monoclinic Sc3BC3 (C2/m, #12) by r²SCAN → elastic shear modulus 50 GPa, modulus of elasticity 134 GPa
orthorhombic Y-Mg-Ni compound Y2MgNi2 (Cmmm, #65) by r²SCAN → formation energy -0.3 eV/atom
tetragonal thallium silver telluride (TlAgTe) (I4/m, #87) by r2SCAN+rVV10 → cell volume per atom 30 Å3/atom [observed: TlAgTe (Pnma): volume 27.63 Å³/atom (diffraction)]
hexagonal Y-Zn-Bi compound Y6ZnBi2 (P-62m, #189) by r²SCAN → lowest E_f (antisite pair) 1.07 eV
cubic Si (Ia-3, #206) by r²SCAN → volumetric mass density 2.54 g cm⁻³, formation energy ΔE_cp relative to the most competing phases 186 meV atom⁻¹, cohesive energy (E_coh) 4.48 eV/atom, density of states at the Fermi level 0.04 per eV per atom [observed: density 2.559 g/cm³ (Si-III (gamma), cubic, metastable, after pressure release); Si (phase not stated): cohesive energy 4.68 eV per atom (sublimation enthalpy)]
trigonal titanium niobium oxide (Ti2NbO6) (P-31m, #162) by r²SCAN → volumetric mass density 4.93 g cm⁻³, formation energy ΔE_cp relative to the most competing phases 52 meV atom⁻¹, cohesive energy (E_coh) 6.73 eV/atom, density of states at the Fermi level 0.52 per eV per atom
(112)-oriented orthorhombic Sc-Ti-Pt compound Sc2TiPt3 surface (Immm, #71) by r²SCAN → specific surface energy 1.6 J/m^2
tetragonal gadolinium carbide (GdC2) (I4/mmm, #139) by r²SCAN → formation energy -0.3 eV/atom [observed: formation enthalpy -25 kcal/mol (298 K)]
hexagonal strontium copper silicide (SrCu3Si2) (P6/mmm, #191) by r²SCAN → volumetric mass density 5.77 g cm⁻³, formation energy ΔE_cp relative to the most competing phases 184 meV atom⁻¹, cohesive energy (E_coh) 3.95 eV/atom, density of states at the Fermi level 0.36 per eV per atom
double perovskite Ba2MnMoO6 by r2SCAN+U → E(lowest collinear) − E(spin spiral) 0.0 meV per magnetic atom, spin-spiral twist rate q 0 ° per nm, angular deviation δθ from collinearity for the nearest twisted spin pair in the magnetic spiral 0.00 °, proportion of the spin-twist energy penalty cancelled by competing interactions 5 %
tetragonal calcium titanium nitride (CaTi4N5) (I4/m, #87) by r²SCAN → volumetric mass density 4.90 g cm⁻³, formation energy ΔE_cp relative to the most competing phases 111 meV atom⁻¹, cohesive energy (E_coh) 6.19 eV/atom, density of states at the Fermi level 0.34 per eV per atom
Pb2GeTeSe2 (P3m1), (11-20) surface by the study of adsorption in HSE06 (starting from r2SCAN+rVV10's structures) → hybrid-DFT (HSE06) adsorption energy for *O 1.22 eV, hybrid-DFT (HSE06) adsorption energy for *S 0.20 eV, oxygen adsorption energy minus sulfur adsorption energy with the HSE06 hybrid functional 1.02 eV
(11-20)-oriented hexagonal Rh-Sn-Bi compound Rh2SnBi surface (P-6m2, #187) by r²SCAN → E_vac − E_F 4.4 eV
cubic lanthanum zinc nitride (La3ZnN) (Pm-3m, #221), (310) surface plane by r²SCAN → specific surface energy 0.8 J/m^2
anti-bixbyite Mg3N2 by r2SCAN+rVV10 → theoretical energy gap 2.2 eV [observed: band gap 2.8 eV]
tetragonal indium tin selenide (In2SnSe) (I-42d, #122) by HSE → theoretical min. direct gap 0.12 eV, theoretical band-gap energy (incl. SOC) 0.00 eV